DFT results

rVV10 run on monoclinic Sc2Br2Cl (C2/m), neutral bromine vacancy (3-fold site), supercell of 30 atoms finished: total spin moment m_s of the cell = 1 μB, maximum atom-resolved spin moment = 0.168 μB
HSE06 hybrid DFT run on Zr5TiN6 (P-3m1) finished: DOS within ~0.4 eV of E_F = 0.279 states/eV per atom
r²SCAN+SOC run on monoclinic Au3In4 (C2/m), neutral boron interstitial, supercell of 28 atoms finished: DOS within ~0.4 eV of E_F = 0.339 states/eV per atom
DFT (PBEsol) run on Ta7Mo5 (Cmmm), Zr substituting for Ta (next to 8 Ta), 1 in 14 finished: DOS within ~0.4 eV of E_F = 0.856 states/eV per atom
HISS run on RbCoBiCl6 (P312), (11-20) surface, 13.4 Å film finished: E_vac − E_VBM = 8.02 eV
r2SCAN meta-GGA run on BaPbI, neutral lead vacancy in a sheet, supercell of 24 atoms (remark: doubtful) finished: work function Φ = 4.86 eV
GW (G0W0@r²SCAN) run on 4H-GeC (P6_3mc) finished: calculated widest gap in the density of states around E_F = 2.910 eV, calculated E_LUMO − E_HOMO = 2.910 eV
r2SCAN meta-GGA run on tetragonal CaPdGa2Ge (100) surface (I4mm), slab thickness = 4.1 Å (remark: doubtful) finished: DOS within ~0.2 eV of E_F = 0.425 states/eV per atom
r²SCAN+rVV10 run on tetragonal Ti4Fe (100) surface (I4/m), slab thickness = 3.5 Å finished: DOS within ~0.2 eV of E_F = 1.091 states/eV per atom
AM05 run on tetragonal Hf3MnPd2 (P4mm) finished: DOS within ~0.4 eV of E_F = 0.705 states/eV per atom, spin polarization near E_F = -5.57 %, maximum atom-resolved spin moment = 3.273 μB
SevenNet-0 (machine-learned potential) run on Zr4GaSi (P4/mcc) finished: C44 = 36.74 GPa, ν_VRH = 0.369, longitudinal wave velocity of the polycrystalline aggregate = 4.870 km/s, aggregate shear-wave velocity V_S = 2.220 km/s, θ_D from elastic constants = 273.9 K
PET-MAD-S 1.6 (machine-learned potential) run on tetragonal Sn5CGe4 (I-4) finished: ΔE_f = 0.23 eV/atom
r²SCAN+D3(BJ) run on monoclinic Bi2Sb4STe8 (Cm), 2D slab, layer number N = 1 finished: ΔE_f = -0.13 eV/atom
vdW-DF2 run on tetragonal NdRu2Ge2 (100) surface (I4/mmm), slab thickness = 4.2 Å finished: work function Φ = 4.13 eV
r²SCAN+D3(BJ)-ATM run on Ba4SiGe (R-3m), neutral Ba vacancy (next to 3 Ge and 1 Si), 24-atom cell, from the pure elements finished: formation energy E_f = 2.21 eV
HSE06 hybrid DFT run on YI3, neutral yttrium vacancy in a sheet, supercell of 32 atoms (remark: doubtful) finished: total spin moment m_s of the cell = 1 μB
DFT (PBEsol) run on triclinic Ru8PtRh3 (P1), two solute atoms near each other finished: DOS within ~0.4 eV of E_F = 0.981 states/eV per atom, pair interaction energy (negative = attractive) = -0.021 eV
HSE06 hybrid DFT run on orthorhombic BaCrO4 (Cmcm) finished: ΔE_f = -2.25 eV/atom; vs observed: BaCrO4 (Pnma): formation enthalpy = -1446 kJ/mol, or -2.498 eV per atom
DFT (PBEsol) run on La4Sn3 (I-43d), neutral Sn vacancy, 28-atom cell, Sn-rich finished: formation energy E_f = 2.82 eV
r2SCAN meta-GGA run on Al3PAs2 (Imm2), (010) surface, 11.9 Å film finished: E_vac − E_VBM = 5.71 eV
TASK run on YSiTe3, neutral yttrium vacancy in a sheet, supercell of 40 atoms finished: total spin moment m_s of the cell = 3 μB, maximum atom-resolved spin moment = 0.239 μB
r²SCAN+D3(BJ) run on monoclinic Ga3AlAs2Sb2 (C2), neutral aluminum-on-antimony antisite, supercell of 48 atoms finished: calculated E_LUMO − E_HOMO = 0.000 eV
r²SCAN+rVV10 run on NiAsO2 (P1), neutral Ni vacancy (next to 3 As and 2 O), 32-atom cell (remark: not the ground state) finished: total spin moment m_s of the cell = 8 μB, maximum atom-resolved spin moment = 1.610 μB
PET-MAD-S 1.6 (machine-learned potential) run on NbRhCo2 (P4/mmm), neutral Rh vacancy, 32-atom cell, from the pure elements finished: formation energy E_f = 2.87 eV